{"formula": "kagome-staircase Ni3V2O8", "xc": "PBE", "computed smallest valence-to-conduction band separation at the same k-point [eV]": 1.02, "observed": "band gap = 2.35 eV (Kagome staircase, commensurate antiferromagnetic state, single crystal, 1.6 K, optical absorption)"}
{"formula": "W", "sg": "Im-3m", "xc": "revPBE", "bulk modulus [GPa]": 298, "observed": "bulk modulus = 300 GPa (single crystal, from elastic constants)"}
{"formula": "L21 Ru2MnGa", "xc": "AM05", "remark": "in its own antiferromagnetic order", "net magnetization [μB/atom]": 0.00}
{"formula": "trigonal Cs3Sb2Br9", "sg": "No. 164", "case": "on the r2SCAN+rVV10 structure", "xc": "evGW0", "computed smallest valence-to-conduction band separation at the same k-point [eV]": 3.33, "observed": "optical gap = 2.3 eV (powder)"}
{"formula": "NdPO4", "sg": "P21/c", "xc": "RPBE", "remark": "of the electrons alone, at long wavelengths", "optical refractive index": 1.86, "linear birefringence": 0.0933, "observed": "refractive index = 1.86 (monazite, at 589 nm, greatest principal value, natural mineral)"}
{"formula": "3R-InSe", "case": "on the r2SCAN+rVV10 structure", "xc": "AFQMC", "atomization energy per atom [eV/atom]": 3.26}
{"formula": "NiCO3", "sg": "R-3c", "xc": "vdW-DF3-opt2", "E_form [eV/atom]": -1.24, "observed": "formation enthalpy = -713.5 kJ/mol, or -1.479 eV/atom (powder, 298.15 K, thermodynamic analysis of solubility measurements)"}
{"formula": "monoclinic SrHI3O9", "sg": "No. 14", "xc": "r2SCAN+rVV10", "atomization energy per atom [eV/atom]": 3.42}
{"formula": "hexagonal Y5Pb3", "sg": "No. 193", "xc": "BEEF-vdW", "lattice parameter a [Å]": 9.105, "c-axis lattice parameter [Å]": 6.655}
{"formula": "3C-SiC", "case": "on the r2SCAN+rVV10 structure", "xc": "r2SCAN", "electronic dielectric constant": 6.51, "observed": "electronic permittivity = 6.52"}
{"formula": "LiGaO2", "sg": "Pna21", "xc": "BLYP", "computed bandgap [eV]": 3.21, "observed": "band gap = 5.6 eV (orthorhombic)"}
{"formula": "CsInCl3", "sg": "I4/m", "xc": "r2SCAN", "V/N [Å^3/atom]": 32.4}
{"formula": "zircon-type LuVO4", "sg": "I41/amd", "xc": "HSEsol", "E_form [eV/atom]": -3.17}
{"formula": "tetragonal TlSe", "case": "on the r2SCAN+rVV10 structure", "xc": "HSE06", "computed bandgap [eV]": 0.48, "observed": "band gap = 0.75 eV (tetragonal)"}
{"formula": "hexagonal CsMnBr3", "sg": "No. 194", "xc": "optB88-vdW", "lattice parameter a [Å]": 7.588, "c-axis lattice parameter [Å]": 6.390, "observed": "a = 7.618, c = 6.519 Å (powder X-ray diffraction)"}
{"formula": "α-Ce3Al", "xc": "revPBE", "net magnetization [μB/atom]": 0.49}
{"formula": "RTP (RbTiO(PO4))", "xc": "BEEF-vdW", "E_form [eV/atom]": -2.62}
{"formula": "tetragonal Tl2TeBr6", "sg": "No. 128", "xc": "BLYP", "remark": "it relaxed far from the starting structure", "V/N [Å^3/atom]": 41.4, "observed": "volume = 33.10 Å³/atom (diffraction)"}
{"formula": "eulytine-type Bi4Ge3O12", "xc": "LAK", "V/N [Å^3/atom]": 16.0, "observed": "volume = 15.34 Å³/atom (diffraction)"}
{"formula": "monoclinic Li2SO4·H2O", "sg": "No. 4", "case": "on the r2SCAN structure", "xc": "r2SCAN0", "computed smallest valence-to-conduction band separation at the same k-point [eV]": 8.81}
{"formula": "half-Heusler ErPdSb", "xc": "LDA", "V/N [Å^3/atom]": 21.9}
{"formula": "Tl4Ta2S11", "sg": "P-1", "xc": "OFR2", "computed smallest valence-to-conduction band separation at the same k-point [eV]": 1.53}
{"formula": "delafossite CuInO2", "sg": "R-3m", "xc": "revPBE+D3", "highest zone-center phonon frequency with LO-TO splitting [cm⁻¹]": 686}
{"formula": "L12 FeNi3", "sg": "No. 221", "xc": "vdW-DF-cx", "E_form [eV/atom]": -0.09}
{"formula": "PdCrO2 delafossite", "xc": "B3LYP", "remark": "in its own antiferromagnetic order", "net magnetization [μB/atom]": 0.00}
{"formula": "rhombohedral Cr2(SO4)3", "sg": "No. 148", "xc": "SCAN", "spin magnetic moment of Cr [μ_B]": 2.39}
{"formula": "topaz-OH (Al2SiO4(OH)2)", "sg": "No. 62", "xc": "vdW-DF-cx", "computed bandgap [eV]": 5.39}
{"formula": "orthorhombic Li2SiO3", "sg": "No. 36", "xc": "PET-MAD (a learned potential that was trained on r2SCAN), at its own relaxed structure and not DFT's", "V/N [Å^3/atom]": 9.7, "observed": "volume = 9.84 Å³/atom (diffraction)"}
{"formula": "rock salt NbC", "sg": "No. 225", "xc": "SCAN", "V/N [Å^3/atom]": 11.2, "observed": "volume = 11.16 Å³/atom (diffraction)"}
{"formula": "orthorhombic Rh2Si", "sg": "No. 62", "xc": "PBE+D3", "V/N [Å^3/atom]": 13.0}
{"formula": "Mo2S3", "sg": "P21/m", "xc": "SCAN", "net magnetization [μB/atom]": 0.03}
{"formula": "OsO2", "sg": "P42/mnm", "xc": "r2SCAN", "spin magnetic moment of Os [μ_B]": 0.00}